[DFT-HSE06] Fe₆GaTl in P4/mmm, no. 123, (001) biaxial strain, ε = +1.5%: calculated bandgap energy = 0.00 eV
[DFT-HSE06] Fe₆CN₂ in P3̄1m, no. 162, at 5 gigapascals (remark: doubtful: the run may have ended in a false, metastable or unconverged electronic or spin state): net magnetization = 1.65 μB/atom
[rMS-RPBEl] Mo₁₂Co₃Ir in Fm3̄, no. 202: net magnetization = 0.37 μB/atom
[DFT-HSE06] MgCd2Sn2S5 in R-3m: electron effective mass = 0.23 m₀
[PET-OMat-S (machine-learned potential)] Zr₄HfAlN₆ in C2/m, no. 12: G_Hill = 93.17 GPa, VRH Young's modulus = 230.7 GPa, polycrystalline Poisson's ratio ν (Hill average) = 0.238, polycrystalline longitudinal sound velocity = 6.239 km/s, transverse elastic wave velocity in the polycrystal = 3.657 km/s, Debye temperature ΘD from the average sound velocity = 513.4 K
[vdW-DF3-opt1] Ca2Li2STeF2 in P4mm: elastic modulus C33 = 83.04 GPa, elastic modulus C44 = 28.28 GPa, polycrystalline Poisson's ratio ν (Hill average) = 0.260, polycrystalline longitudinal sound velocity = 5.198 km/s, transverse elastic wave velocity in the polycrystal = 2.962 km/s, Debye temperature ΘD from the average sound velocity = 379.1 K
[DFT (LDA)] W₃GaC₂ in P6₃/mmc, no. 194: electronic density of states near the Fermi level (within about 0.4 eV) = 0.588 states/eV per atom
[HSE06+D3] C₆H₆N₄O₂ in P1̄, no. 2, at 6 gigapascals: longest N bond length in the first coordination shell = 1.329 angstrom, ΔV/V = -17.17 %
[DFT-r2SCAN] Co₃Pt₂Ni in P3m1, no. 156: electronic density of states near the Fermi level (within about 0.2 eV) = 0.743 states/eV per atom, spin polarization P close to the Fermi level = -59.14 %, largest local spin magnetic moment μ_spin = 2.143 Bohr magnetons
[HSE06+D3(BJ)] TaSe2 in R-3m: calculated bandgap energy = 0.00 eV; vs expt.: TaSe2 (P63/mmc): band gap = 0 eV (a metal, no gap)
[HSE06+D3(BJ)] Sn₂MgO₃ in Pmn2₁, no. 31: calculated bandgap energy = 1.77 eV
[DFT-HSE06] RbCo3O6 in C2/m, +2% biaxial strain in the (010) plane: net magnetization = 0.20 μB/atom
[DFT-HSE06] Sc₂CoIn₈ in P4/mmm, no. 123: elastic modulus C33 = 123.4 GPa, elastic modulus C44 = 26.35 GPa, polycrystalline Poisson's ratio ν (Hill average) = 0.305, polycrystalline longitudinal sound velocity = 3.937 km/s, transverse elastic wave velocity in the polycrystal = 2.084 km/s, Debye temperature ΘD from the average sound velocity = 249.2 K
[PET-OMAD-S (machine-learned potential)] ordered Ta₀.₅Nb₀.₅RuCu₂ in Pmm2, no. 25, +2% [001] uniaxial strain: strain-induced change in total energy = 2.309 meV/atom, uniaxial stress (tension positive) = 2.688 GPa
[DFT-PBEsol] ordered W₀.₅Mo₀.₅O₃ in P3m1, no. 156, P3m1 ordering, 67% unlike pairs: electron effective mass = 0.81 m₀
[DFT (LDA)] CO₂ in Pbcn, no. 60, at 2 gigapascals: lowest ω_opt(Γ) (< 0 if imaginary) = -55.62 cm^-1
[SevenNet-l3i5 (machine-learned potential)] Sc₂In₃AlN₆ in P3m1, no. 156: volume per atom = 11.8 Å³ per atom
[PET-OMat-S (machine-learned potential)] Sn₂C₁₃Si in P3m1, no. 156: volume per atom = 9.4 Å³ per atom
[optB88-vdW] Nb₂V₂B₃ in C2/m, no. 12, in the Nb₂V₂C₃ lattice: electronic density of states near the Fermi level (within about 0.2 eV) = 0.402 states/eV per atom
[DFT (LDA)] Bi₂O₂Se in I4/mmm, no. 139, +0.75% [100] uniaxial strain (remark: doubtful: the gap is so narrow that the bands may be inverted): hole effective mass (harmonic mean over directions) = 0.429 m₀; vs expt.: unstrained Bi2O2Se (I4/mmm): hole mass = 0.3 m_e (single crystal, transverse, ARPES)
[DFT-r2SCAN] V₉MoW in Cm, no. 8, at 1.5 gigapascals: a = 12.46 angstrom, unit-cell parameter b = 4.279 angstrom, lattice parameter c = 6.510 angstrom, theoretical density = 8.171 g cm⁻³, mean nearest-neighbour distance = 2.549 angstrom, shortest W nearest-neighbour distance = 2.539 angstrom
[rVV10] C₁₃H₉BrN₂O₂Te in P2₁/c, no. 14: G_Hill = 5.51 GPa, VRH Young's modulus = 14.76 GPa, polycrystalline Poisson's ratio ν (Hill average) = 0.339
[DFT-PBEsol] In₅P₂Bi₂Sb in C2, no. 5, (001) biaxial strain, ε = -1.5%: volume per atom = 30.9 Å³ per atom
[DFT-PBEsol] Rh₂CuGe in Fm3̄m, no. 225: calculated bandgap energy = 0.00 eV
[DFT-HSE06] La4GePTe2 in Cmmm (remark: doubtful: it includes the strain energy of another functional's geometry): ΔE vs. P2/m order = 104.0 meV/atom
[SevenNet-0 (machine-learned potential)] YIn₃AlN₅ in R3m, no. 160 (remark: without LO-TO splitting): ω_max(Γ) = 679 cm^-1
[B3LYP] GaAl₂N₃ in Imm2, no. 44: strong-absorption onset (α = 10 μm⁻¹) = 5.856 eV, reflectivity at 589 nm = 11.95 %, optical constant n at 589 nm = 2.057, 589 nm extinction coefficient = 0.000, optical constant n at 193 nm = 2.526, 193 nm extinction coefficient = 0.224; vs expt.: GaAl2N3 (alloy, P63mc): refractive index = 2.211 (film, along c, prism coupling at 632.8 nm)
[DFT-r2SCAN] Ti₄RuFe₃ in I4/mmm, no. 139, at 2 gigapascals: volume per atom = 13.1 Å³ per atom
[EAM (force field)] TaPd in P4/nmm, no. 129, -1% [100] uniaxial strain: volume per atom = 17.1 Å³ per atom
[rev-vdW-DF2] NbMoSe4 in Cmm2: enthalpy of formation = -0.77 eV atom⁻¹
[Stillinger-Weber (force field)] HgZn₆Se₇ in R3m, no. 160: elastic modulus C44 = 22.41 GPa, polycrystalline Poisson's ratio ν (Hill average) = 0.317, polycrystalline longitudinal sound velocity = 4.078 km/s, transverse elastic wave velocity in the polycrystal = 2.112 km/s, Debye temperature ΘD from the average sound velocity = 245.8 K
[DFT-r2SCAN] zircon LuVO₄, -0.5% [110] uniaxial strain: electron effective mass = 1.18 m₀